Simulation summary

According to DFT-PBE, ScB (R-3m) has a net spin moment of 0.00 μB per atom.
At the the Hubbard-I limit (on PBEsol, with multiplets scaled to measurement) level, Mg3Sm2Tl (R-3m) shows an unoccupied 4f state energy measured from the Fermi energy of 0.38 eV and a lanthanide valence in the Hubbard-I approximation of 3.
At the HSE06+D3 level, CaTaO2N (P212121) shows a theoretical minimum direct band gap of 2.80 eV, a crystal density of 7.44 g/cm^3 and a ΔE vs. competing phases of 15 meV per atom. Measurements on CaTaO2N (orthorhombic perovskite, Pnma) find a band gap of 2.4 eV (powder, diffuse reflectance).
According to DFT-PBE, Pb4Rb4Sn5 (I4) has a net spin moment of 0.00 μB per atom.
According to DFT-PBE, CsK2Au3Bi2 (R-3m) has a volume of 34.7 Å^3/atom.
According to hybrid DFT (HSE06), CFO3RbSr (P-6m2) has a theoretical electronic band gap of 5.88 eV.
According to hybrid DFT (HSE06), double perovskite Ba2MgMoO6 has a theoretical minimum direct band gap of 3.62 eV and a crystal density of 6.19 g/cm^3. Experimentally, Ba2MgMoO6 (Fm-3m) has a band gap of 2.7 eV (powder, diffuse reflectance).
At the DFT (r2SCAN) level, Ga9Li8Sr2 (R3m) shows a net spin moment of 0.00 μB per atom.
According to DFT-PBE, AlW2 (P-3m1) has a volume of 15.7 Å^3/atom.
According to DFT (r2SCAN), AsO6SrTa (P-6c2) has a formation energy per atom of -2.54 eV/atom.
At the rev-vdW-DF2 level, AsGe2 (R-3m) shows a volume of 23.3 Å^3/atom.
At the DFT (r2SCAN) level, Ba2F2Fe2OSe2 (I4/mmm) shows a formation energy per atom of -2.31 eV/atom.
At the r²SCAN+rVV10 level, SrGdBi (I4/mmm) shows a crystal density of 7.29 g/cm^3, a ΔE vs. competing phases of 9 meV per atom, a crystal binding energy relative to isolated atoms of 3.84 eV/atom and a DOS at the Fermi level of 0.52 per eV per atom.
At the DFT (r2SCAN) level, O5Sc2SeSr3 (P4/mmm) shows a crystal density of 4.65 g/cm^3, a ΔE vs. competing phases of 27 meV per atom and a crystal binding energy relative to isolated atoms of 6.01 eV/atom.
At the DFT (r2SCAN) level, Os2Yb (P63/mmc) shows a crystal density of 17.56 g/cm^3, a ΔE vs. competing phases of -172 meV per atom, a crystal binding energy relative to isolated atoms of 6.31 eV/atom and a DOS at the Fermi level of 1.50 per eV per atom.
At the DFT-PBE level, NiPV2 (I-4) shows a crystal density of 6.46 g/cm^3, a ΔE vs. competing phases of 83 meV per atom, a crystal binding energy relative to isolated atoms of 5.34 eV/atom and a DOS at the Fermi level of 1.27 per eV per atom.